Simulation summary

| crystal | space group | case | lab value | functional | remark | result |
|---|---|---|---|---|---|---|
| scandium aluminum nitride (ScAl4N5) | I4/m, no. 87 | - | Sc0.20Al0.80N (wurtzite, P63mc): band gap 5.4 eV (film, optical absorption) | HSE | - | theoretical smallest direct gap 4.396 eV |
| intermetallic WAu2Ag | P4/mmm, no. 123 | - | - | PET-MAD-S 1.6 (machine-learned potential) | - | bulk modulus 142 GPa |
| intermetallic Pd5In7 | I4mm, no. 107 | - | - | GGA-PBEsol | - | bulk modulus 102 GPa |
| intermetallic Mo5PtAl2 | P-4m2, no. 115 | - | - | HSE | doubtful: it includes the strain energy of another functional's geometry | energy of formation -0.2 eV/atom |
| CoPtCu10 | C2/m | at 3 GPa | - | GGA-PBEsol | without LO-TO splitting | top optical phonon 277 cm-1 |
| cesium potassium lithium telluride (CsKLi2Te2) | P-3m1, no. 164 | - | - | GGA-PBEsol | - | mean electron mass 0.25 m_e |
| PNO | Cc, no. 9 | +3% biaxial strain in the (001) plane, other dimensions held | - | vdW-DF-C09 | - | energy relative to the unstrained cell 6.821 meV/atom; mean in-plane stress, positive in tension 3.027 GPa |
| calcium zinc oxide (Ca2ZnO3) | Immm, no. 71 | - | - | G0W0+BSE | - | binding energy of the lowest direct exciton 0.542 eV; refractive index at 589 nm with excitons 2.047 |
| MgCd6SeTe6 | R3m, no. 160 | - | - | GGA-PBEsol | - | lowest optical phonon at the zone centre (negative if imaginary) 16.49 cm⁻¹; mean lattice thermal conductivity at 300 K 3.818 W/(m K); lattice thermal conductivity across the c axis at 300 K 4.037 W/(m K); lattice thermal conductivity along the c axis at 300 K 3.379 W/(m K); mean lattice thermal conductivity at 300 K with a single isotope of each element 3.882 W/(m K) |
| intermetallic TaFeAuAl | F-43m, no. 216 | - | - | DFT-LDA | not the ground state | volume 15 Å³/atom |
| intermetallic MgSc2In | Fm-3m, no. 225 | - | - | SCAN | - | density of states within about 0.2 eV of the Fermi level 0.827 states/eV per atom; mean Fermi velocity 2.553 10⁵ m/s |
| intermetallic Zn2GaAl2 | P2/m, no. 10 | - | - | r2SCAN+rVV10 | doubtful: it includes the strain energy of another functional's geometry | energy of formation 0.1 eV/atom |